DFT (LDA) predicts that B2NP (space group Amm2, #38) has an average volume per atom of 12.0 A^3/atom.

PET-OMAD-S (machine-learned potential) gives W3Mo5 (space group C2, #5) an average volume per atom of 15.5 A^3/atom.

MACE-MPA-0 (machine-learned potential) predicts that S (space group P3121, #152) (remark: doubtful: it relaxed to a cell whose proportions differ from the given one's by over 8%) has an average volume per atom of 37.4 A^3/atom. In the lab, S (Fddd) shows a volume of 25.52 Å³/atom (diffraction).

DFT (LDA) predicts that Mg3Se2S (space group Imm2) has an average volume per atom of 24.7 A^3/atom.